DFT-LDA predicts that orthorhombic SiS2 (Ibam) (remark: doubtful: it relaxed to a cell whose proportions differ from the given one's by over 8%) has a volume of 22.5 Å^3/atom. When it is measured, the volume is 24.65 Å³/atom (diffraction).

PET-MAD-S 1.6 (machine-learned potential) predicts that Rb2Ba2AsSb (P4mm) has a volume of 47.3 Å^3/atom.